Calculated properties

According to r²SCAN, Ti3MoIr2 (Cmmm) has a volume of 15 Å3/atom. At the HSE06+D3 level, SeO2 (P42/mbc) shows a volume of 14 Å3/atom. In experiments on it, the volume is 14.75 Å³/atom (286 K, diffraction). According to r²SCAN, ZrAl3-type InPd3 has a volume of 16 Å3/atom. According to r²SCAN, Ge2Mn2Y (I4/mmm) has a volume of 18 Å3/atom. At the r²SCAN+U level, Cd7CoCu16O32 (C2) shows a volume of 11 Å3/atom. According to r²SCAN, WGe2 (tungsten digermanide) (I4/mmm) has a volume of 15 Å3/atom. At the r²SCAN+rVV10 level, In2Se2Te (Cc) shows a volume of 31 Å3/atom. According to r²SCAN, AlCu2GaSe4 (I-4) has a volume of 22 Å3/atom. According to r²SCAN, Ni2Ti5Zn4 (Pbam) has a volume of 15 Å3/atom. At the PBEsol level, Pr24Mg7Mo (P4/mmm) shows a volume of 30 Å3/atom. According to HSE06+D3, LiAgV2O4F4 (P2/c) has a volume of 11 Å3/atom. Experiment gives it a volume of 11.51 Å³/atom (100 K, diffraction). At the r²SCAN level, Hf8C3N2 (C2/m) shows a volume of 15 Å3/atom. At the r²SCAN level, CsYGeS4 (P21) shows a volume of 28 Å3/atom. According to PBEsol, BaNb4O32P8Rb3 (C2/m) has a volume of 16 Å3/atom. At the r²SCAN level, PdZnIn (Cmcm) shows a volume of 17 Å3/atom. At the r²SCAN level, AlAuTi (P6_3/mmc) shows a volume of 16 Å3/atom. At the r²SCAN level, Cu4La7O24Sn4Sr (Pm) shows a volume of 13 Å3/atom. According to r²SCAN+rVV10, S4SeZn5 (I-4m2) has a volume of 20 Å3/atom. At the r²SCAN level, AlMg4Sc3 (P4mm) shows a volume of 22 Å3/atom. According to r²SCAN, Mn3FeGe2 (Cm) has a volume of 14 Å3/atom. According to r²SCAN, rock-salt titanium(II) oxide (without spin polarization) has a volume of 10 Å3/atom. In experiments on TiO (Fm-3m), the volume is 9.11 Å³/atom (diffraction). At the r²SCAN level, Ga5Ge (Cmmm) shows a volume of 18 Å3/atom. According to r²SCAN, rorisite (CaClF) (P4/nmm) has a volume of 17 Å3/atom. Experimentally, it has a volume of 17.23 Å³/atom (diffraction). According to r²SCAN0, Y8Sc7SbO24 (P-1) has a volume of 12 Å3/atom.